Compound & Symmetry & Case & Method & Remark & Result & experiment \\
\hline
C3 Ta1 Zr2 & P3̄m1 & - & PBEsol & - & formation energy -0.88 eV per atom & - \\
Ti₂CGe MAX phase & - & -1.5% [0001] uniaxial strain & LDA (VWN) & - & mean density of states in a window of roughly ±0.2 eV centred on E_F 0.396 states/eV per atom & - \\
MoTaCN & P3m1 & - & revPBE & - & calculated band-gap energy 0.00 eV & - \\
In1 P1 Pt5 & P4/mmm & - & PBEsol & - & lattice parameter a 3.947 Å; unit cell dimension c 6.980 Å; density 17.12 g/cm³; average nearest-neighbor distance ⟨d_NN⟩ 2.532 Å & a = 3.93, c = 6.95 Å (tetragonal) \\
Cu1 Ga2 Li1 Te4 & I4̄ & - & PBEsol & - & longitudinal sound speed in the polycrystalline material 3.518 km s⁻¹; S-wave velocity of the polycrystalline material 1.857 km s⁻¹; Debye temperature derived from elastic moduli 203.9 K & - \\
Al1 In1 N1 Sb1 & P3m1 & - & r²SCAN & doubtful: it includes the strain energy of another functional's geometry & formation energy -0.11 eV per atom & - \\
Sc3AlN4 & P-6m2 & - & PBEsol & - & density 3.637 g/cm³; average nearest-neighbor distance ⟨d_NN⟩ 2.092 Å; lattice parameter a 3.626 Å; unit cell dimension c 8.738 Å; Sc-site bond length averaged over the 4 nearest neighbours 2.112 Å & - \\
Cd1 S2 Zn1 & P4̄m2 & - & PBEsol & - & G_VRH 24.07 GPa; Hill-averaged Young's modulus 64.80 GPa; C11 108.6 GPa; C12 38.57 GPa; C13 61.06 GPa & - \\
Föppl-structure LiO & - & pressurized to 1.5 GPa & PBEsol & without LO-TO splitting & highest Γ-point phonon frequency 831 cm⁻¹ & LiO (P63/mmc) at ambient pressure: highest zone-centre phonon = 790 cm⁻¹ (powder, Raman) \\
zinc-blende CdS & - & +2.25% (110) biaxial strain & PBEsol & - & bulk modulus K 55 GPa & unstrained CdS (P63mc): bulk modulus = 59 GPa \\
Cd3 Se4 Zn1 & Cm & - & PBEsol & - & formation energy -0.57 eV per atom & - \\
w-AlN & - & +1% (0001) biaxial strain & LAK & - & calculated band-gap energy 5.14 eV & unstrained AlN (wurtzite, P63mc): band gap = 6.2 eV (300 K, direct) \\
inverse perovskite Ti₃InC & - & - & LDA & - & mean density of states in a window of roughly ±0.2 eV centred on E_F 0.673 states/eV per atom & - \\
Al2 As1 In1 P2 & I4̄m2 & - & SCAN & - & formation energy -0.55 eV per atom & - \\
B2 PdMg & - & - & r²SCAN & - & mean density of states in a window of roughly ±0.2 eV centred on E_F 0.410 states/eV per atom; unscreened plasma energy averaged over polarisation directions 7.793 eV; mean ρ_0 × λ over crystal directions 8.056 10⁻¹⁶ Ω m² & - \\
Nb1 O1 & Pm3̄m & - & LDA & - & volume per atom 11.9 Å³/atom & volume = 12.44 Å³/atom (diffraction) \\